With SevenNet-l3i5 (machine-learned potential), we obtain for rutile RuO2 (+0.5% strain applied along the [001] axis) an E_strain of 0.235 meV/atom and a uniaxial tensile stress (negative in compression) of 1.354 GPa.
Calculations on tetragonal HgMgSe2 (#115) with DFT (PBEsol) yield an incompressibility of 49 GPa.
With DFT (PBEsol), we obtain for rhombohedral AlBAs2 (#160) (under biaxial strain of -1.5% in the (0001) plane) a VRH shear modulus G of 62.15 GPa, an E_Hill of 154.2 GPa, an elastic tensor component C11 of 183.3 GPa, an elastic tensor component C12 of 49.92 GPa, an elastic tensor component C13 of 47.80 GPa and an elastic tensor component C33 of 241.3 GPa.
With r2SCAN meta-GGA, we obtain for tetragonal AlCuAgZr (#99) (using the TiAgCuAl cell parameters) a near-Fermi-level density of states (DOS, window half-width ≈ 0.2 eV) of 0.583 states/eV per atom and a Fermi velocity averaged over the Fermi surface of 4.808 10⁵ m/s.
Calculations on D022 TaAl3 (I4/mmm) with vdW-DF yield a near-Fermi-level density of states (DOS, window half-width ≈ 0.2 eV) of 0.160 states/eV per atom and a Fermi velocity averaged over the Fermi surface of 3.312 10⁵ m/s.
With DFT (PBE), we obtain for wurtzite BP (#186) a hole effective mass m_h* harmonically averaged over directions of 0.366 m_0.
Calculations on hexagonal SnNaN (#186) with DFT (PBEsol) (remark: without LO-TO splitting) yield a highest phonon wavenumber at q = 0 (without LO–TO splitting) of 522 1/cm.
Calculations on cubic AlMoWNi (#216) with EAM (force field) yield a V/N of 15.5 Å3/atom.
With PBE+D3, we obtain for tetragonal HgNa2O2 (#139) (under biaxial strain of -1.5% in the (001) plane) an electron band mass of 0.53 m_0.
Calculations on β-AlCo (under 3 GPa) with DFT-LDA yield a near-Fermi-level density of states (DOS, window half-width ≈ 0.2 eV) of 0.377 states/eV per atom and a Fermi velocity averaged over the Fermi surface of 3.125 10⁵ m/s.
With DFT (PBE), we obtain for rock-salt KBr (Fm-3m) (at 1.5 GPa) a calculated energy gap of 4.55 eV. Measurements on KBr (rock salt, Fm-3m) at ambient pressure find a band gap of 7.4 eV (mostly low-temperature values).
With r2SCAN meta-GGA, we obtain for trigonal ZnHg2S3 (#156) a V/N of 23.8 Å3/atom.
With RPBE, we obtain for cubic IrCu3 (#221) a near-Fermi-level density of states (DOS, window half-width ≈ 0.4 eV) of 0.711 states/eV per atom.
Calculations on rutile IrO2 with DFT (PBEsol) yield a V/N of 10.5 Å3/atom. As measured, it has a volume of 10.68 Å³/atom (diffraction).
With PET-OMAD-S (machine-learned potential), we obtain for RuOsAl4 (Cmmm) a polycrystalline transverse sound velocity of 3.719 km/s and a Debye temperature from elastic wave velocities of 512.7 K.
With PET-OMat-S (machine-learned potential), we obtain for face-centered cubic Ir (under biaxial strain of -3% in the (001) plane) an E_strain of 54.71 meV/atom and a ⟨σ_∥⟩ (tension positive) of -21.79 GPa.
Calculations on tetragonal NbHfC2 (#123) (using the TaNbC2 cell parameters) with r2SCAN meta-GGA yield a 300 K lattice-scattering resistivity in the basal plane of 19.08 μΩ cm, a phonon-limited resistivity along the c axis at 300 K of 12.90 μΩ cm, a λ of 0.612 and an electronic mean free path at T = 300 K of 6.584 nm.
Calculations on alpha-GeTe (R3m) with DFT (PBEsol) yield a V/N of 26.1 Å3/atom. Experimentally, GeTe (Fm-3m) has a volume of 27.16 Å³/atom (diffraction).
Calculations on NiAs-type CuSn (#194) with DFT (PBEsol) (remark: doubtful) yield a Fermi velocity averaged over the Fermi surface of 9.088 10⁵ m/s.
Calculations on powellite (MoCaO4) with GLLB-SC yield an electron band mass of 3.84 m_0.
With PET-OMAD-S (machine-learned potential), we obtain for CaPd2Ge2 (I4/mmm) a V/N of 18.4 Å3/atom.
Calculations on LuNi2Ga2 (I4/mmm) with DFT-LDA (remark: doubtful: it includes the strain energy of another functional's geometry) yield an E_form of -0.53 eV atom⁻¹.
Calculations on B1 MgO (+1.12% shear, axes [001] and [110]) with PBE+D3(BJ) yield an E_strain of 0.563 meV/atom and a σ_shear of 1.692 GPa.
Calculations on antifluorite K2Se (under 3 GPa) with DFT (PBEsol) yield a VRH shear modulus G of 8.25 GPa, an E_Hill of 22.68 GPa, an elastic tensor component C11 of 42.03 GPa, an elastic tensor component C12 of 24.03 GPa and an elastic tensor component C44 of 7.79 GPa.
Calculations on tetragonal TaAs2 (#139) with r2SCAN meta-GGA yield a calculated energy gap of 0.00 eV.
With DFT (PBEsol), we obtain for cubic BAs (#216) (under biaxial strain of +2.4% in the (001) plane) a hole effective mass m_h* harmonically averaged over directions of 0.214 m_0, a VRH shear modulus G of 120.7 GPa, an E_Hill of 272.1 GPa, an E_strain of 14.35 meV/atom and a ⟨σ_∥⟩ (tension positive) of 6.831 GPa. In experiments on unstrained BAs (cubic, F-43m), the Young's modulus is 388 GPa (single crystal). In experiments on unstrained BAs (zincblende, F-43m), the shear modulus is 128 GPa (single crystal, averaged).
With DFT (PBEsol), we obtain for trigonal Mg2CaSb2 (#164) an incompressibility of 43 GPa.
Calculations on tetragonal NiLuBC (#129) with MACE-MPA-0 (machine-learned potential) yield a V/N of 11.4 Å3/atom.
Calculations on tetragonal RbN3 (#123) (under 4 GPa) with SCAN (remark: doubtful) yield a hole effective mass m_h* harmonically averaged over directions of 1.807 m_0.
Calculations on zinc-blende ZnSe (F-43m) (+2% biaxial strain in the (001) plane) with DFT (PBEsol) yield a VRH shear modulus G of 28.46 GPa, an E_Hill of 73.92 GPa, an E_strain of 3.632 meV/atom, a ⟨σ_∥⟩ (tension positive) of 1.426 GPa and an isotropic Poisson ratio (VRH) of 0.299. Measurements on unstrained ZnSe (F-43m) find a shear modulus of 29.1 GPa. Measurements on unstrained ZnSe (zinc blende, F-43m) find a Poisson's ratio of 0.28. Measurements on unstrained ZnSe (zincblende, F-43m) find a Young's modulus of 67 GPa.
With revPBE, we obtain for SnSi3 (P3m1) a near-Fermi-level density of states (DOS, window half-width ≈ 0.2 eV) of 0.076 states/eV per atom.
With DFT-LDA, we obtain for hexagonal Cu5Ca (#191) (using the SrCu5 cell parameters) a minimum optical phonon frequency ω_min at the Γ point (imaginary modes negative) of 98.01 1/cm.